Calculated properties

Calculations on Ga2AgCa (space group Cmcm) with r²SCAN yield an interband ε2 (3 eV) of 12 and an interband ε2 (5 eV) of 5.1. With r²SCAN, we obtain for AlCaNaH6 (space group F-43m) a mean electron effective mass of 0.57 m_e. Calculations on Ti2Mn2LaSr3O12 (space group P1) with r2SCAN+U yield a hole mass (at 8° from [1−10]) of 2.8 m_e, a hole mass (at 14° from c) of 11 m_e and a hole mass (at 25° from [11−1]) of 42 m_e. With HSE, we obtain for AgNaRb2Br4 (space group Imma) a calculated least direct gap of 4.09 eV and a calculated band gap with spin-orbit coupling of 3.92 eV. Calculations on Pu3CdRb4O12 (space group Im-3m) with r2SCAN+U yield a volume of 15.8 Å³/atom. With r²SCAN, we obtain for Ti6NiGa2 (space group P-62m) (remark: metallic, and in good metals electrons carry most of the heat) a bulk over shear modulus of 1.75, a longitudinal sound speed of 6.35 km/s, a transverse sound speed of 3.61 km/s, a mean sound speed of 4.02 km/s, a Debye temperature of 475 K and a minimum lattice thermal conductivity of 1.2 W/(m K). With r²SCAN, we obtain for Li5BS4 (space group Pmmn) an energy above hull of 50 meV/atom, a cohesive energy of 3.82 eV/atom and a density of 1.79 g/cm³. Calculations on Ni2Mn3TiP6O24 (space group P1) with r2SCAN+U yield an elastic constant (C11) of 235 GPa, an elastic constant (C12) of 107 GPa, an elastic constant (C13) of 96.8 GPa, an elastic constant (C22) of 249 GPa, an elastic constant (C23) of 98.6 GPa and an elastic constant (C33) of 205 GPa. Calculations on BaSrNb4O12 (space group P4/mmm) with r²SCAN yield a quadrupole coupling size (Sr) of 4.87 MHz, a highest NQR line (Sr) of 0.812 MHz, a field gradient Vzz (Nb) of 0.71 ×10²¹ V/m², a field gradient's asymmetry (Nb) of 0.73, a quadrupole coupling size (Nb) of 5.49 MHz and a highest NQR line (Nb) of 0.874 MHz. Measurements on Ag3Ca5 (I4/mcm) find a volume of 30.32 Å³/atom (diffraction). Calculations on Ag3Ca5 (space group P63/mcm) with r²SCAN yield a volume of 29.7 Å³/atom. With HSE, we obtain for CuC4N10H10Br2 (space group P-1) a calculated least direct gap of 3.11 eV. Calculations on bilayer strontium ruthenate (space group I4/mmm) with r²SCAN yield a Curie temperature of 336 K, a mean field temperature of 742 K, a Curie Weiss temperature of 742 K and a magnon bandwidth of 463 meV. Calculations on HfMg5Sc4 (space group P4/mmm) with r²SCAN yield a states at the Fermi level of 0.91 per eV per atom. Calculations on Na2LiTl3I6 (space group C2/m) with r2SCAN+rVV10 yield a quadrupole coupling size (Li) of 0.016 MHz and a highest NQR line (Li) of 0.008 MHz. Calculations on AlPdY6 (space group I4/mmm) with r²SCAN yield a plasma frequency of 2.04 eV, a rms Fermi velocity of 2.42 ×10⁵ m/s, a resistivity times mean free path of 32.9 ×10⁻¹⁶ Ω m², a lowest plasma frequency of 1.20 eV, a highest plasma frequency of 2.36 eV and a resistivity times mean free path along best axis of 26.4 ×10⁻¹⁶ Ω m². Calculations on Mg8IrAg2 (space group Immm) with r²SCAN yield a reflectance (450 nm) of 66 %, a reflectance (550 nm) of 59 %, a reflectance (633 nm) of 58 % and a reflectance (650 nm) of 60 %.